Simulation summary

[DFT (PBE)] vacancy-ordered double perovskite Cs2MoCl6 [Fm-3m]: volumetric mass density = 3.253 g cm⁻³, average nearest-neighbour interatomic distance = 2.697 angstrom, unit cell dimension a = 10.55 angstrom, mean Mo-site bond distance (CN = 6) = 2.400 angstrom [experiment: a = 10.27 Å (powder)]
[r2SCAN+D3(BJ)] As2 Ge3 P4 Si3, 2D sheet, +1% biaxial strain in its plane (remark: doubtful): ionisation energy = 5.8 eV
[DFT (PBEsol)] Ba1 Sb2 [P21/m, #11], +2.4% uniaxial strain along [001], other dimensions held: average nearest-neighbour interatomic distance = 3.122 angstrom, min. Sb–1NN distance = 2.910 angstrom, longest Sb–X distance (X = first-shell neighbor) = 2.937 angstrom
[DFT (PBE)] In1 N2 Y1 [P3m1, #156], on the lattice of ScInN2: average nearest-neighbour interatomic distance = 2.132 angstrom, mean Y-site bond distance (CN = 4) = 2.172 angstrom
[DFT (PBEsol)] B1 In1 La3 [Pm-3m, #221]: B_0 = 50 GPa
[LAK] Heusler LiAg2In [Fm-3m, #225]: average volume per atom = 20 Å^3/atom [experiment: volume 17.72 Å³/atom (diffraction)]
[DFT-LDA] zinc-blende BSb: calculated E_g (direct) = 2.957 eV
[MACE-MPA-0 (machine-learned potential)] La2 O6 Sc1 Ti1 [P4/mmm, #123]: average volume per atom = 13 Å^3/atom
[PET-OMat-S+D3(BJ) (machine-learned potential)] Ge1 N4 Si2 [Pm, #6], -0.8% biaxial strain in the (100) plane: average volume per atom = 11 Å^3/atom
[DFT (PBEsol)] Ga1 Lu1 O3 [P63/mmc, #194], -3.6% uniaxial strain along [1-100] (remark: without LO-TO splitting): ω_max(Γ) = 694 1/cm
[DFT (PBEsol)] Ca2 O6 Ta1 Ti1 [I4/m, #87]: density of electronic states g(E) within roughly 0.2 eV on either side of the Fermi level = 0.241 states/eV per atom
[r2SCAN meta-GGA] orthorhombic BaTiO3, -1.5% biaxial strain in the (010) plane: calculated E_g (direct) = 3.368 eV [experiment: unstrained BaTiO3 (tetragonal, P4mm): smallest direct gap 3.13 eV (single crystal, 298 K, from k^2 extrapolation, optical absorption edge)]
[rigid-ion Morse (force field)] Ge3 O8 Sn1 [P2/m, #10]: average volume per atom = 10 Å^3/atom
[PET-OMat-S (machine-learned potential)] C1 Ge1 Si8 Sn6 [Cm, #8], +1.6% uniaxial strain along [001]: average volume per atom = 24 Å^3/atom
[PET-OMAD-S (machine-learned potential)] Au3 Bi3 In2 Sn1 [P3m1, #156], +2% biaxial strain in the (0001) plane: strain energy E_s = 2.021 meV/atom, half-trace of the in-plane stress tensor (compression negative) = 0.539 GPa
[PBE+U] ScCu2InO4 [C2/m], +1.2% biaxial strain in the (100) plane: average volume per atom = 14 Å^3/atom
[DFT (PBEsol)] RbAuSe [Cmcm], +1.6% biaxial strain in the (100) plane: hole effective mass (harmonic mean over directions) = 0.756 m_0, strain energy E_s = 1.727 meV/atom, half-trace of the in-plane stress tensor (compression negative) = 0.537 GPa
[HSE06 hybrid DFT] Ge1 Si1 Sn2 Te8 [P-42m, #111]: calculated band-gap energy = 0.0 eV
[MACE-MPA-0 (machine-learned potential)] Al2 O6 Sr1 Ti1 [R32, #155]: lowest optical phonon frequency at Γ (imaginary shown as negative) = -349.6 1/cm
[DFT-LDA] Ga2NP [Cm]: density of electronic states g(E) within roughly 0.4 eV on either side of the Fermi level = 0.020 states/eV per atom
[rSCAN] Ge1 Pd1 Pt7 Si7 [Pm, #6] (remark: doubtful: it includes the strain energy of another functional's geometry): E_f = -0.6 eV/atom
[SevenNet-0 (machine-learned potential)] Ag2MnV3O8 [R3m] (remark: not the ground state): elastic tensor component C44 = 7.38 GPa, Poisson's ratio (Voigt–Reuss–Hill average) = 0.391, polycrystalline longitudinal sound velocity = 4.203 km s⁻¹, transverse sound velocity v_t of the polycrystalline aggregate = 1.781 km s⁻¹, Θ_D (elastic) = 257.1 K
[DFT (PBEsol)] C1 Cr4 Mo4 N7 [P3m1, #156], +2.4% biaxial strain in the (0001) plane (remark: doubtful): density of electronic states g(E) within roughly 0.4 eV on either side of the Fermi level = 0.614 states/eV per atom
[rSCAN] Ag3SbO4 [P-43n]: calculated band-gap energy = 0.0 eV
[DFT (PBE)] Al1 Ga1 N1 P1 [R3m, #160], at 2.5 GPa (remark: without LO-TO splitting): ω_max(Γ) = 666 1/cm
[RPBE] Ge4 Ni3 Pt1 Ru3 [P3m1, #156], -0.75% biaxial strain in the (0001) plane: density of electronic states g(E) within roughly 0.4 eV on either side of the Fermi level = 0.711 states/eV per atom
[GFN1-xTB (tight binding)] Ge3 Sn1 [P-3m1, #164], -1.6% biaxial strain in the (0001) plane: lowest optical phonon frequency at Γ (imaginary shown as negative) = 27.22 1/cm
[WC+SOC] Al2 As1 P1 [P3m1, #156], -0.8% uniaxial strain along [0001]: calculated E_g (direct) = 1.729 eV
[DFT (PBEsol)] cubic BP, -1.5% uniaxial strain along [111], other dimensions held (remark: without LO-TO splitting): ω_max(Γ) = 834 1/cm [experiment: unstrained BP (zinc blende, F-43m): highest zone-centre phonon 794 cm⁻¹ (300 K, Raman scattering)]
[r2SCAN meta-GGA] S1 Se1 Sn4 Te2 [Pm, #6], -0.8% biaxial strain in the (001) plane: average volume per atom = 30 Å^3/atom
[PET-OMat-S (machine-learned potential)] C1 Hf1 N3 Zr3 [R3m, #160]: E_f = -1.6 eV/atom
[PET-MAD-S 1.6+D3(BJ) (machine-learned potential)] sodalite-type MgO: ΔE relative to the B1 phase = 257.9 meV/atom